Calculated properties

Formula	Space group	Case	Theory	Remark	Result	experimental value
GeTe	Pnma	gap: HSE06, wavelength: 589, thickness: 500	r2SCAN+D4 with independent particles and HSE06's gap, where absorption reaches 1 per μm	by direct transitions alone, 0.64 eV above the indirect gap	photon energy at which the absorption coefficient reaches 1 μm⁻¹ 1.28 eV	-
double perovskite CaSr₂TeO₆	-	-	r2SCANh	-	atomic volume 14 Å^3/atom	volume = 13.91 Å³/atom (diffraction)
In₂Cu₂Se₃S	C2, no. 5	-	Boltzmann equation in the hybrid HSE06	-	fraction of the lattice thermal conductivity due to wave-like tunneling at 300 K with the HSE06 hybrid functional 1.87 %; κL,max/κL,min at 300 K (HSE06, BTE) 1.12; lattice thermal conductivity along the least conductive direction at 300 K (BTE, HSE06) 5.26 W/mK; mode-averaged phonon linewidth normalized by frequency at 300 K with the HSE06 hybrid functional 3.1 %; HSE06-BTE ⟨κl⟩ at 300 K 5.52 W/mK	-
fergusonite lutetium tantalate	C2/c, no. 15	-	r2SCAN meta-GGA	-	lattice thermal conductivity along the a axis at 300 K from the Boltzmann transport equation with r2SCAN 6.77 W/mK; lattice thermal conductivity along the b axis at 300 K (BTE, r2SCAN) 4.25 W/mK; lattice thermal conductivity κL in the c direction at 300 K from the phonon BTE with the r2SCAN functional 6.58 W/mK; Λ50 at 300 K (phonon BTE, r2SCAN) 21.9 nm; isotopically pure average lattice thermal conductivity at 300 K (r2SCAN, BTE) 5.76 W/mK; four-phonon (4ph) share of scattering among the phonons responsible for heat transport at 300 K from the Peierls–Boltzmann equation in r2SCAN 5.0 %	-
Hf₂Te	C2/m, no. 12	-	r2SCAN+rVV10	-	shear modulus G 44 GPa; Young's modulus of elasticity 113 GPa	-
GaScZn₃O₆	R3m, no. 160	-	TASK	-	calculated energy difference ΔEg between the smallest direct and fundamental band gaps in TASK 0.00 eV	-
Cu₆Ba₂P₃	P-62m, no. 189	-	r2SCAN meta-GGA	-	r2SCAN resistivity of a square wire of width 8 nm at 300 K, including any spin-orbit correction 24.9 μΩ cm; Drude momentum relaxation time of electrons at 300 K in r2SCAN, with any spin-orbit coupling correction included 28.3 fs; r2SCAN Ziman electron-phonon resistivity at 77 K, SOC-corrected where applicable 5.79 μΩ cm; plasma energy ħω_p calculated with r2SCAN, including any SOC shift 2.39 eV; relative increase in electron-phonon resistivity with temperature at 300 K in r²SCAN (spin-orbit correction included, if any) 0.353 % per K; ratio of worst-direction to best-direction resistivity in r2SCAN, after any SOC correction 14.15	-
SrNa₂Cl₄	Cmcm, no. 63	(0 1 1) slab	r2SCAN meta-GGA	-	ionisation energy 7.3 eV	-
Zn₃RuSc₂	R-3m, no. 166	-	r2SCAN meta-GGA	-	shear modulus G 56 GPa; Young's modulus of elasticity 146 GPa	-
Pr₄TlTe₃	I4/mmm, no. 139	-	r2SCAN+rVV10	-	formation energy from the elements -1.5 eV/atom	-
zinc telluride (ZnTe)	F-43m, no. 216	-	LAK	-	theoretical density 5.32 g/cc	density = 5.7 g/cm³ (300 K)
Zr₄MgO₉	C2/m, no. 12	-	r2SCAN meta-GGA	-	calculated band gap 4.3 eV	-
InCd₂AgS₄	Pmn2₁, no. 31	-	r2SCAN meta-GGA	-	formation energy from the elements -0.7 eV/atom	-
Ba2ScO4	I4/mmm	-	r2SCAN meta-GGA	-	lowest plasma energy Ep over electric-field directions 1.22 eV; intermediate principal plasma energy normalized to the largest 0.69; total solar absorptance of a smooth, flat surface 79 %; luminous transmittance in daylight (20 nm film) 95 %	-
C₆O₂N₄F₆	P2₁/c, no. 14	(1 0 -2) slab	r2SCAN+rVV10	-	surface energy γ 0.1 J/m²	-
Mg30MnVO32	P4/mmm	-	r2SCAN+U	-	theoretical density 3.72 g/cc; decomposition energy (negative if stable) 10 meV per atom	-
MnSrSeO₆	P312, no. 149	-	r2SCAN+U	-	atomic volume 13 Å^3/atom	-
Al₂CoMn₂B₂	Cmmm, no. 65	(1 7 0) slab	r2SCAN meta-GGA	-	surface energy γ 2.5 J/m²	-
Ag₂SiS₃	Cmc2₁, no. 36	-	r2SCAN meta-GGA	-	dω/dP of the highest-frequency Γ-point mode 7.93 cm⁻¹ per GPa; Grüneisen constant of the highest-wavenumber vibration at the Brillouin zone centre 0.76; pressure slope dν/dP of the highest-wavenumber Raman band 7.93 cm⁻¹ per GPa; smallest zone-centre mode Grüneisen parameter γi (ω > 50 cm⁻¹) 0.38; hydrostatic bulk modulus 54 GPa; maximum zone-center phonon frequency without the nonanalytic correction 569 cm^-1	-
Sc2GeI2	R-3m	-	HSE06 hybrid DFT	-	calculated band gap 0.4 eV	-
theta-dinickel silicide	P6₃/mmc, no. 194	(0001) slab, spin-paired calculation	DFT (PBEsol)	-	surface energy γ 2.1 J/m²	-
β-WLa₂O₆	P2₁2₁2₁, no. 19	-	HSE06 hybrid DFT	-	net magnetic moment μ 0.0 μB per atom	-
La2Ga2Se	R-3m	-	r2SCAN+rVV10	-	net magnetic moment μ 0.0 μB per atom	-
Al₂InN₃	Cmc2₁, no. 36	-	a calculation of effective masses (r2SCAN on HSE06's structure, without spin-orbit coupling)	-	m*e along the lightest axis 0.28 m_0; maximum directional electron effective mass 0.29 m_0; electron DOS mass 0.28 m_0; splitting between the lowest and next conduction bands at the conduction band minimum 2.41 eV; minimum interband spacing to the next-higher band over near-edge electron states 2.33 eV; abs(Ec↑ − Ec↓) 0.00 eV	-
Na₅AsSe₄Br₂	Amm2, no. 38	gap: G0W0	G0W0@r2SCAN	-	minimum vertical gap from one-shot GW before the excitonic correction 3.17 eV	-
Al₂CTe	I-42d, no. 122	-	r2SCAN+rVV10	-	formation energy from the elements -0.3 eV/atom	-
Zn₁₂Ni₅Y₂	R-3m, no. 166	-	Meep, on r2SCAN	-	polarization extinction ratio (PER) of the wire grid at 365 nm 26.0 dB; optical transmission through the wire-grid polarizer (WGP) at 365 nm 66 %	-
Hf2CSb	P63/mmc	-	r2SCAN meta-GGA	-	formation energy from the elements -0.8 eV/atom	-
In₃CuSb₂Te₂	P-4m2, no. 115	-	r2SCAN+rVV10 with the gap of HSE06, with independent particles	-	Im(ñ) of the film at 193 nm 2.16; 193 nm refractive index (RI) of the film 1.27	-
Ta₂TmN₄	Cmcm, no. 63	-	r2SCAN meta-GGA	-	theoretical density 12.15 g/cc; decomposition energy (negative if stable) -79 meV per atom; electronic density of states at the Fermi level N(EF) 0.15 per eV per atom	-
cubic barium stannate	Pm-3m, no. 221	-	r2SCANh	-	atomic volume 14 Å^3/atom	volume = 13.87 Å³/atom (diffraction)
NH₄Cu₄P₄O₁₂F₄Cl	P4/nmm, no. 129	-	r2SCAN meta-GGA	-	energy of the first peak relative to the first inflection point 0.4 eV	-